First-principles data

| crystal | space group | system | measured | theory | remark | result |
|---|---|---|---|---|---|---|
| copper cobalt chromium oxide (CuCoCrO4) | Cmcm | - | - | PBE+U | - | magnetic moment per atom 0.57 μB per atom |
| MoSSe | P-6m2 | +6.75% shear deformation between [11-20] and [1-100] | MoSSe (P3m1): band gap = 1.96 eV (film, 1 layer, 13 K, scanning tunnelling spectroscopy) | GW (G₀W₀@PBE) | - | theoretical energy band gap 1.14 eV |
| CrPdOSe | Cm | +3.38% shear deformation between [010] and [100] | - | DFT (LDA) | - | magnetic moment per atom 0.00 μB per atom |
| InB2N2Sb | P3m1 | pressure: 1.5 GPa | - | rev-vdW-DF2 | - | average DOS within approximately ±0.2 eV of the Fermi level 0.129 states/eV per atom |
| ordered W0.5Mo0.5S2 | - | 2D sheet, strained -1% along both in-plane axes | - | DFT-PBE | without LO-TO splitting | ω_max(Γ) 452 cm-1 |
| w-boron nitride | - | biaxially strained by -2% in the (10-10) plane | unstrained BN (phase not stated): band gap = 6.4 eV (300 K, indirect) | HSE06@PBE | - | theoretical energy band gap 6.47 eV |
| rubidium lithium tantalum oxide (RbLiTa2O6) | Pmm2 | -1% uniaxial strain parallel to [100] | - | optB88-vdW | - | E_strain 1.346 meV per atom; σ (uniaxial, tension positive) -3.212 GPa |
| BaAl4 intermetallic | I4/mmm | - | - | r²SCAN+D4 | - | average DOS within approximately ±0.2 eV of the Fermi level 0.243 states/eV per atom |
| In3AlP2Sb2 | R3m | +0.5% uniaxial strain parallel to [11-20] | - | DFT-PBE | - | average volume per atom 30.0 Å³ per atom |
| potassium gold sulfide (KAuS) | Cmcm | -2.4% uniaxial strain parallel to [001] | unstrained KAuS (Cmcm): volume = 26.89 Å³/atom (diffraction) | DFT-r2SCAN | - | average volume per atom 27.2 Å³ per atom |
| HfMoN2 | P-6m2 | at 6 GPa | - | DFT-PBE | - | average volume per atom 10.8 Å³ per atom |
| Co3Fe intermetallic | Pm-3m | - | - | DFT-PBE | - | lowest zone-centre optic mode frequency (negative when imaginary) 190.1 cm-1 |
| lithium tantalum niobium oxide (Li3TaNb2O9) | Cm | - | - | DFT-PBE | doubtful: it includes the strain energy of another functional's geometry | formation enthalpy -2.54 eV per atom |
| 3C-gallium phosphide | - | pressure: 3 GPa | GaP (F-43m) at ambient pressure: volume = 20.24 Å³/atom (diffraction) | PET-OMAD-S (machine-learned potential) | - | average volume per atom 19.4 Å³ per atom |
| scandium cobalt silicide (ScCo4Si) | P-6m2 | - | - | DFT-PBE | - | magnetic moment per atom 0.69 μB per atom |
| zinc manganese oxide (Zn2MnO4) | P4122 | - | - | PBE+U | - | maximum atom-resolved spin moment 3.180 μ_B |
| NaCl-type rubidium bromide | - | biaxially strained by +1.5% in the (110) plane | - | DFT-PBEsol | - | average electron effective mass 0.37 m₀ |
| ordered ZrS0.5Se1.5 | P3m1 | - | - | DFT-HSE06 | - | theoretical energy band gap 0.93 eV |
| titanium molybdenum sulfide (TiMoS4) | P-6m2 | biaxially strained by -1.5% in the (0001) plane | - | PBE+D3(BJ) | - | E_strain 6.774 meV per atom; average in-plane stress (σ_xx + σ_yy)/2 (tensile > 0) -3.851 GPa |
| strontium titanium chromium oxide (Sr5Ti4CrO15) | Cmmm | - | - | PBE+U | - | formation enthalpy -3.36 eV per atom |
| RuCo3Si4 | R3 | +1% uniaxial strain along [1-100] | - | DFT-PBEsol | - | avg. transverse strain ε_T -0.286 % |
| CoZnOS | P3m1 | biaxially strained by +1.2% in the (0001) plane | - | DFT-PBEsol | - | magnetic moment per atom 0.74 μB per atom |
| defect chalcopyrite zinc indium telluride | - | - | - | DFT (LDA) | - | average volume per atom 31.3 Å³ per atom |
| ordered Cd0.5Zn0.5Te | R3m | - | - | MACE-MPA-0 (machine-learned potential) | without LO-TO splitting | ω_max(Γ) 158 cm-1 |
| ordered In0.5Al0.5Sb | P3m1 | biaxially strained by +1% in the (0001) plane | - | PET-OMAD-S+D3(BJ) (machine-learned potential) | - | lowest zone-centre optic mode frequency (negative when imaginary) 36.60 cm-1 |
| Hf2N2S | Immm | - | - | DFT-PBEsol | - | lattice parameter along the a axis 3.476 Å; b-axis length 4.111 Å; c-axis length 11.33 Å; density ρ 8.556 g/cm^3; average nearest-neighbour interatomic distance 2.213 Å |
| TaWMo6 intermetallic | Pm | biaxially strained by -1% in the (001) plane | - | PET-OMAD-S (machine-learned potential) | - | E_strain 3.524 meV per atom; average in-plane stress (σ_xx + σ_yy)/2 (tensile > 0) -3.591 GPa |
| C54 titanium digermanide | Fddd | - | volume = 15.97 Å³/atom (diffraction) | DFT-r2SCAN | - | average volume per atom 15.8 Å³ per atom |
| K2WCl6 (potassium hexachlorotungstate(IV)) | Fm-3m | pressure: 1 GPa | - | DFT-PBE | - | average volume per atom 26.1 Å³ per atom |
| potassium gold sulfide (KAu3S2) | C2/m | - | - | DFT-PBE | - | average volume per atom 28.3 Å³ per atom |
| triclinic CaGe2O5 | - | +3% [010] uniaxial strain, lateral dimensions fixed | - | PET-OMAD-S+D3(BJ) (machine-learned potential) | - | E_strain 7.666 meV per atom; σ (uniaxial, tension positive) 7.217 GPa |
| indium gallium arsenide (InGa2As3) | Imm2 | pressure: 1 GPa | - | HSE06@PBE | - | theoretical energy band gap 0.91 eV |